Q: What does r2SCAN+rVV10 give for Ag2In2Te3S (C2)?
A: The volume is 30.8 Å³ per atom.

Q: What does DFT (r2SCAN) give for PdHfO2 (R-3m)?
A: The volume is 14.2 Å³ per atom.

Q: What does DFT (r2SCAN) give for La2MnAlSi2 (P-3m1)?
A: The volume is 23.3 Å³ per atom.

Q: What does r2SCAN+U give for Fe2TiO5 (Cmcm)?
A: The volume is 11.5 Å³ per atom.
In experiments on Fe2TiO5 (Cmcm), the volume is 11.32 Å³/atom (diffraction).

Task: estimate the r2SCAN+rVV10 result for Pd3InAs3 (Pca21).
Answer: volume 17.9 Å³ per atom

Q: What does DFT (r2SCAN) give for Ti2Ru2Si (P2_1/m)?
A: The volume is 14.1 Å³ per atom.

Task: estimate the DFT (r2SCAN) result for Sr3ZrO5 (Pnma).
Answer: volume 16.2 Å³ per atom

Q: What does r2SCAN+U give for Mn2SnO6 (P42/mnm)?
A: The volume is 10.2 Å³ per atom.

Q: What does DFT (r2SCAN) give for Ba2ThGeO6 (Fm-3m)?
A: The volume is 14.9 Å³ per atom.

Q: What does DFT (r2SCAN) give for Zn6Fe10S21 (P1)?
A: The volume is 20.6 Å³ per atom.

Task: estimate the DFT (r2SCAN) result for Sr3YScAs4 (P21/m).
Answer: volume 29.0 Å³ per atom

Task: estimate the DFT (r2SCAN) result for Y7B3 (Pmma).
Answer: volume 24.2 Å³ per atom

Q: What does r2SCAN+rVV10 give for TiSnWO7 (C2)?
A: The volume is 11.4 Å³ per atom.

Q: What does hybrid DFT (HSE06) give for NbO(AsO4) (P4/n)?
A: The volume is 12.9 Å³ per atom.

Q: What does r2SCAN+rVV10 give for GaCrMoTe4 (Cm)?
A: The volume is 26.0 Å³ per atom.

Q: What does r2SCAN+U give for MnFeSc2O6 (R3m)?
A: The volume is 11.2 Å³ per atom.